AlOCl (Pmmn): calculated and measured properties

Density: calculated: HSE06+D3 3 g/cm³; PBE 2.52 g/cm³; PBE+D3(BJ) 2.908 g/cm³; r²SCAN+D4 2.93 g/cm³; r²SCAN+D3(BJ) 2.968 g/cm³; optB86b-vdW 2.9 g/cm³; r2SCAN 2.83 g/cm³; HSE06 2.6 g/cm³; SCAN 2.88 g/cm³; rev-vdW-DF2 2.909 g/cm³; r²SCAN+rVV10 2.95 g/cm³; vdW-DF-cx 2.86 g/cm³; vdW-DF3-opt2 2.93 g/cm³ | experiment: 2.6 g/cm³ (powder, X-ray density, X-ray diffraction)
Volume: calculated: SCAN 15.09 Å³/atom; MACE-MPA-0+D3(BJ) (machine-learned potential) 15.49 Å³/atom; LDA 14.17 Å³/atom; vdW-DF-cx 15.16 Å³/atom; PBEsol+D3(BJ) 14.21 Å³/atom; rev-vdW-DF2 14.93 Å³/atom; HSE06+D3 14.45 Å³/atom; SevenNet-0+D3(BJ) (machine-learned potential) 14.84 Å³/atom; HSEsol 15.61 Å³/atom; HSE06 16.73 Å³/atom; r²SCAN+D4 14.83 Å³/atom; r2SCAN 15.36 Å³/atom; PBE0 16.72 Å³/atom; PBEsol 15.88 Å³/atom | experiment: 16.71 Å³/atom (diffraction)
Formation energy: calculated: vdW-DF-cx -2.524 eV/atom; PBEsol -2.439 eV/atom; PBE0 -2.507 eV/atom; r²SCAN+D3 -2.672 eV/atom; r2SCAN -2.631 eV/atom; PET-OMATPES (a learned potential that was trained on r²SCAN), at its own relaxed structure and not DFT's -2.638 eV/atom; vdW-DF2 -2.657 eV/atom; BEEF-vdW -2.414 eV/atom; PBE -2.354 eV/atom; HSE06 -2.494 eV/atom; r²SCAN+rVV10 -2.692 eV/atom; optB88-vdW -2.655 eV/atom; LDA -2.686 eV/atom; HSE06+D3 -2.566 eV/atom | experiment: -794.8 kJ/mol, or -2.746 eV/atom (formation enthalpy, powder, 298 K, solution calorimetry)